First-principles data

monoclinic As2Te3(100) slab | r²SCAN+rVV10 | ionization potential (IP) 4.87 eV
MgZn2S3(100) slab (Cmc21, no. 36) | r²SCAN+rVV10 | ionization potential (IP) 6.78 eV
Hf2TiO6 (C2/c), (31-1) surface | DFT (r2SCAN) | ionization potential (IP) 7.18 eV
CuAlTeS(010) slab (Cc, no. 9) | r²SCAN+rVV10 | ionization potential (IP) 5.40 eV
BaPb2Bi2 (I4/mmm), (101) surface | r²SCAN+rVV10 | ionization potential (IP) 3.93 eV
CdAl12O19 (P63/mmc), (10-10) surface | r²SCAN+rVV10 | ionization potential (IP) 6.15 eV
CrSF (Pmmn), (001) surface | r²SCAN+rVV10 | ionization potential (IP) 6.82 eV
chalcopyrite ZnSnAs2(110) slab | DFT (r2SCAN) | ionization potential (IP) 5.07 eV
Y2O2Se (P-3m1), (01-11) surface | r²SCAN+rVV10 | ionization potential (IP) 4.96 eV
Bi3TaO7(10-1) slab (P-1, no. 2) | r²SCAN+rVV10 | ionization potential (IP) 4.85 eV
BaAg2MnV2O8 (P-3), (01-12) surface | r²SCAN+U | ionization potential (IP) 5.77 eV
RbSmSe4(001) slab (P4/nbm, no. 125) | r²SCAN+rVV10 (remark: 4f levels left out) | ionization potential (IP) 1.21 eV
Hf3SnO8(110) slab (P-1, no. 2) | DFT (r2SCAN) | ionization potential (IP) 6.92 eV
AgMg2InS4(010) slab (Cm, no. 8) | r²SCAN+rVV10 | ionization potential (IP) 5.84 eV
Ba2ZnTeO6(11-1) slab (C2/m, no. 12) | DFT (r2SCAN) | ionization potential (IP) 4.71 eV
Ni2V2O7(010) slab (P21/c, no. 14) | r²SCAN+U | ionization potential (IP) 8.05 eV
KSmS2(10-14) slab (R-3m, no. 166) | r²SCAN+rVV10 (remark: 4f levels left out) | ionization potential (IP) 5.00 eV
SeO2 (P42/mbc), (201) surface | r²SCAN+rVV10 | ionization potential (IP) 7.81 eV
K2AlF5(100) slab (P4/mmm, no. 123) | r²SCAN+rVV10 | ionization potential (IP) 6.08 eV
Sc2O2S(01-11) slab (P-3m1, no. 164) | DFT (r2SCAN) | ionization potential (IP) 5.51 eV
CaY2O4(001) slab (Pnma, no. 62) | DFT (r2SCAN) | ionization potential (IP) 6.03 eV
CdSnP2 chalcopyrite(110) slab | r²SCAN+rVV10 | ionization potential (IP) 5.49 eV
orthorhombic GeS(100) slab | r²SCAN+D3 | ionization potential (IP) 5.07 eV [measured: GeS (orthorhombic layered, Pnma): ionisation energy 5.74 eV (XPS)]
NiTiF6 (R-3), (01-12) surface | r²SCAN+U | ionization potential (IP) 9.23 eV
SrGa2B2O7(110) slab (Cmcm, no. 63) | DFT (r2SCAN) | ionization potential (IP) 6.58 eV
tetragonal scheelite BiVO4(001) slab (I41/a, no. 88) | r²SCAN+rVV10 | ionization potential (IP) 7.46 eV
RbHoBr4(110) slab (C2/c, no. 15) | r²SCAN+rVV10 (remark: 4f levels left out) | ionization potential (IP) 6.62 eV
CaBeTe2(102) slab (I-42d, no. 122) | DFT (r2SCAN) | ionization potential (IP) 5.24 eV
In3GaTe4(110) slab (I-42m, no. 121) | r²SCAN+rVV10 | ionization potential (IP) 4.25 eV
In3AsSe3 (Cm), (010) surface | r²SCAN+rVV10 | ionization potential (IP) 5.48 eV
Zn3BeSe4(102) slab (I-42m, no. 121) | DFT (r2SCAN) | ionization potential (IP) 6.04 eV
HgCd2Se2S(110) slab (Cmc21, no. 36) | r²SCAN+rVV10 | ionization potential (IP) 5.96 eV